Simulation summary

C10H12O14Y2 (space group P-1, #2)
functional: r2SCAN+rVV10
V/N: 9.5 A^3/atom
measured: volume 9.95 Å³/atom (295 K, diffraction)

Hf2Ni21B6 (space group Fm-3m)
functional: r2SCAN meta-GGA
V/N: 9.9 A^3/atom

Zr12AuAl3 (space group P4/mmm, #123)
functional: r2SCAN meta-GGA
V/N: 20.9 A^3/atom

NiIr2Ge3 (space group R-3c, #167)
functional: r2SCAN meta-GGA
V/N: 15.6 A^3/atom